Within PBEsol, Au5Zn4Ge (space group P4/mmm) (at 4 GPa) is found to have a cell length a of 3.119 Å, a cell parameter along the c axis of 15.80 Å, a ρ of 14.25 g/cm3, an avg. NN distance r_NN of 2.698 Å, a min. Au–1NN distance of 2.677 Å and a distance from gold to the furthest atom in its first coordination sphere of 3.119 Å.

Measurements on FeSi2 (Cmce) find a = 9.879, b = 7.799, c = 7.839 Å (on the paper's own axes) and a density of 4.94 g/cm³ (β, X-ray). Within HSE06, FeSi2 (space group Cmce) is found to have a cell length a of 9.779 Å, a b of 7.651 Å, a cell parameter along the c axis of 7.728 Å, a ρ of 5.148 g/cm3, an avg. NN distance r_NN of 2.295 Å and a min. Fe–1NN distance of 2.293 Å.

Within r2SCAN, WCr10 (space group C2/m) (+1% biaxial strain in the (010) plane) is found to have a cell length a of 9.142 Å, a b of 2.856 Å, a cell parameter along the c axis of 10.45 Å, a ρ of 8.878 g/cm3, an avg. NN distance r_NN of 2.465 Å and a min. W–1NN distance of 2.540 Å.

Hf2Ti2PdCu (space group Cmmm) (-2.4% biaxial strain in the (001) plane) was studied in r2SCAN, where its cell length a equals 4.237 Å, its b equals 10.89 Å, its cell parameter along the c axis equals 4.422 Å, its ρ equals 10.14 g/cm3, its avg. NN distance r_NN equals 2.744 Å and its min. Cu–1NN distance equals 2.728 Å.

SnCdK2I6 (space group R3) (-1% biaxial strain in the (0001) plane) was studied in HSE06, where its cell length a equals 8.321 Å, its cell parameter along the c axis equals 21.50 Å, its ρ equals 4.138 g/cm3, its avg. NN distance r_NN equals 3.116 Å, its min. Cd–1NN distance equals 2.941 Å and its distance from cadmium to the furthest atom in its first coordination sphere equals 3.112 Å.

When unstrained ZnTe (zincblende, F-43m) is measured, the density is 5.72 g/cm³ (300 K). Within HSE06, ZnTe (space group P6422) (-3.6% biaxial strain in the (11-20) plane) is found to have a cell length a of 4.231 Å, a cell parameter along the c axis of 9.375 Å, a ρ of 6.406 g/cm3, an avg. NN distance r_NN of 2.645 Å, a min. Te–1NN distance of 2.638 Å and a distance from tellurium to the furthest atom in its first coordination sphere of 2.690 Å.

Within PBEsol, FeIrCuZn (space group F-43m) is found to have a cell length a of 5.877 Å, a ρ of 12.34 g/cm3 and an avg. NN distance r_NN of 2.545 Å.

IrTi5 (space group P4/mmm) was studied in PBEsol, where its cell length a equals 3.016 Å, its cell parameter along the c axis equals 10.46 Å, its ρ equals 7.529 g/cm3 and its avg. NN distance r_NN equals 2.726 Å.

Within r2SCAN, InRuO4 (space group P21/c) is found to have a cell length a of 5.685 Å, a b of 4.757 Å, a cell parameter along the c axis of 5.602 Å, a ρ of 6.552 g/cm3, an avg. NN distance r_NN of 1.964 Å and a conventional unit-cell parameter β of 110.6 deg.

Within r2SCAN, Mo2TaNbAs6 (space group Cm) (at 6 GPa) is found to have a cell length a of 13.49 Å, a b of 3.256 Å, a cell parameter along the c axis of 9.792 Å, a ρ of 8.691 g/cm3, an avg. NN distance r_NN of 2.504 Å and a min. Nb–1NN distance of 2.550 Å.

NaCrSe2 (space group P-3m1) (at 3 GPa) was studied in PBEsol, where its cell length a equals 3.653 Å, its cell parameter along the c axis equals 6.669 Å, its ρ equals 5.018 g/cm3, its avg. NN distance r_NN equals 2.602 Å, its min. Na–1NN distance equals 2.897 Å and its distance from sodium to the furthest atom in its first coordination sphere equals 2.897 Å.

Within r2SCAN, AlZnPd2Sr (space group I-4m2) (remark: doubtful: the k-mesh, or the interpolation on it, may be too coarse) is found to have a cell length a of 4.217 Å and a cell parameter along the c axis of 11.24 Å.

In the lab, LaNiO3 (perovskite, R-3c) shows a density of 7.212 g/cm³ (from unit-cell volume). LaNiO3 (space group P4/mbm) was studied in r2SCAN, where its cell length a equals 5.383 Å, its cell parameter along the c axis equals 3.868 Å, its ρ equals 7.276 g/cm3 and its avg. NN distance r_NN equals 2.047 Å.

Within r²SCAN+D3(BJ), AsP3 (space group R3m) (-0.75% biaxial strain in the (0001) plane) is found to have a cell length a of 3.406 Å, a cell parameter along the c axis of 25.48 Å, a ρ of 3.265 g/cm3, an avg. NN distance r_NN of 2.320 Å, a min. P–1NN distance of 2.285 Å and a distance from phosphorus to the furthest atom in its first coordination sphere of 2.354 Å.

InCrBF6 (space group P1) (spins parallel) was studied in PBEsol, where its cell length a equals 4.784 Å, its b equals 5.601 Å, its cell parameter along the c axis equals 5.837 Å, its ρ equals 3.297 g/cm3 and its avg. NN distance r_NN equals 1.665 Å.

Zr2In2C (space group R-3m) was studied in r2SCAN, where its cell length a equals 3.371 Å, its cell parameter along the c axis equals 30.76 Å, its ρ equals 6.981 g/cm3 and its avg. NN distance r_NN equals 2.506 Å.